Simulation summary

1. monoclinic Ta4Ga2C (space group C2/m, monoclinic): r2SCAN meta-GGA shear elastic modulus 106 GPa, Young's modulus E 270 GPa
2. orthorhombic Zr3GeN (space group Cmcm, orthorhombic): r2SCAN meta-GGA shear elastic modulus 98 GPa, Young's modulus E 245 GPa
3. tetragonal La2InBi4 (space group P-4m2, tetragonal): r2SCAN+rVV10 shear elastic modulus 26 GPa, Young's modulus E 66 GPa
4. orthorhombic Tb2Ni2In (space group Cmmm, orthorhombic): r2SCAN meta-GGA shear elastic modulus 38 GPa, Young's modulus E 99 GPa
5. tetragonal Fe2CoCu (space group I4/mmm, tetragonal): r2SCAN meta-GGA shear elastic modulus 71 GPa, Young's modulus E 188 GPa
6. orthorhombic FeNiAl5 (space group Amm2, orthorhombic): r2SCAN meta-GGA shear elastic modulus 84 GPa, Young's modulus E 207 GPa
7. orthorhombic Li3Cd2In3 (space group Immm, orthorhombic): r2SCAN meta-GGA shear elastic modulus 19 GPa, Young's modulus E 49 GPa
8. Mg30FeGeO32 (space group P4/mmm): r2SCAN+U shear elastic modulus 124 GPa, Young's modulus E 297 GPa
9. Ge2Te3 (space group C2): r2SCAN meta-GGA shear elastic modulus 7 GPa, Young's modulus E 17 GPa
10. Sr4Al6O13 (space group I-43m): r2SCAN+rVV10 shear elastic modulus 28 GPa, Young's modulus E 76 GPa
11. orthorhombic ordered TlTe0.5S1.5 (space group Pnma, orthorhombic): r2SCAN meta-GGA shear elastic modulus 7 GPa, Young's modulus E 19 GPa
12. AlZr4N3 (space group P63/mmc): r2SCAN meta-GGA shear elastic modulus 123 GPa, Young's modulus E 304 GPa
13. Cu2CoSnS4 (space group I-42m): r2SCAN meta-GGA shear elastic modulus 33 GPa, Young's modulus E 86 GPa [measured: Young's modulus = 58.9 GPa (polycrystal, 97% dense, from ultrasonic speeds of sound)]
14. monoclinic Ba3Ge2As4 (space group P2_1/c, monoclinic): r2SCAN+rVV10 shear elastic modulus 26 GPa, Young's modulus E 64 GPa
15. GaGe2Sb (space group I-42d): r2SCAN+rVV10 shear elastic modulus 40 GPa, Young's modulus E 98 GPa
16. V4SiC3 (space group P63/mmc): r2SCAN meta-GGA shear elastic modulus 154 GPa, Young's modulus E 384 GPa